Q: What does HSE06+D3 give for an isolated sheet of ZrSeHI (parallel bilayer, Se-on-Zr stacking)?
A: The calculated direct gap E_g,dir is 1.002 eV and the bilayer E_bind per unit area is 0.244 J/m^2.

Q: What does HSE06 hybrid DFT give for ordered In0.5Ga0.5P in Cmmm, No. 65 ((3,3) superlattice) (remark: doubtful)?
A: The effective mass of electrons is 0.30 m_e.
Experimentally, In0.5Ga0.5P (alloy, F-43m) has an electron mass of 0.092 m_e (film, optically detected cyclotron resonance).

Task: estimate the DFT-LDA result for KCuC2 in P42/mmc, No. 131 (remark: doubtful: it relaxed to a cell whose proportions differ from the given one's by over 8%).
Answer: ΔE_f 0.41 eV atom⁻¹

Task: estimate the DFT-LDA result for SnPbBiSbO4Cl2 in Amm2 (1 + 1 superlattice) (remark: doubtful: it includes the strain energy of another functional's geometry).
Answer: ΔE_f -1.52 eV atom⁻¹

Task: estimate the DFT-LDA result for Ni4CuAgPb2 in P21/m (2 + 2 superlattice).
Answer: average DOS within approximately ±0.4 eV of the Fermi level 0.640 states/eV per atom

Task: estimate the r2SCAN meta-GGA result for MoSi in Pnma, No. 62.
Answer: density 6.870 g/cm³, mean NN distance 2.516 Å, cell length a 5.813 Å, cell length b 3.138 Å, lattice parameter c 6.572 Å and avg. distance from Si to its 8 NNs 2.578 Å

Q: What does SevenNet-0 (machine-learned potential) give for Nb2Ta2AlGa in P-6m2 (1 + 1 superlattice)?
A: The bulk modulus B is 167 GPa.

Q: What does HSE06 hybrid DFT give for C15 LaOs2?
A: The cell volume per atom is 19.0 Å3/atom.
In experiments on it, the volume is 19.29 Å³/atom (diffraction).

Task: estimate the PBEsol+DMFT result for TiNiSi-type MnNiSi.
Answer: largest persistent d-electron local moment in the paramagnet 2.431 μ_B and largest instantaneous d-shell magnetic moment 2.888 μ_B

Q: What does GGA-PBEsol give for WIrCo2 in Amm2, No. 38?
A: The average DOS within approximately ±0.4 eV of the Fermi level is 0.789 states/eV per atom, the spin polarization near E_F is 0.10 % and the maximum local spin moment is 0.477 μ_B.

Task: estimate the GGA-PBEsol result for MgCdTeSe in Cm (2 + 2 superlattice).
Answer: ΔE_f -0.68 eV atom⁻¹

Task: estimate the EV93 result for rock-salt tin selenide in Fm-3m, No. 225.
Answer: calculated E_gap 0.00 eV
Experimentally, SnSe (orthorhombic Pnma layered) has a band gap of 0.83 eV (295 K, near-infrared absorption spectroscopy).

Q: What does r2SCAN meta-GGA give for PbSe2 in Pnnm?
A: The cell volume per atom is 32.0 Å3/atom.

Task: estimate the LAK result for CoNiInSb in Pmn21, No. 31 (remark: doubtful: it includes the strain energy of another functional's geometry).
Answer: ΔE_f 0.15 eV atom⁻¹

Q: What does EAM (force field) give for MoWPt4Pd4 in P2/m, No. 10 ((1,1) superlattice)?
A: The cell volume per atom is 15.4 Å3/atom.

Q: What does AM05+SOC give for LaCeCu2Si2 in P-6m2 (2 + 2 superlattice)?
A: The average DOS within approximately ±0.4 eV of the Fermi level is 1.706 states/eV per atom, the maximum local spin moment is 0.405 μ_B and the max. abs. orbital moment on a single atom is 0.280 μ_B.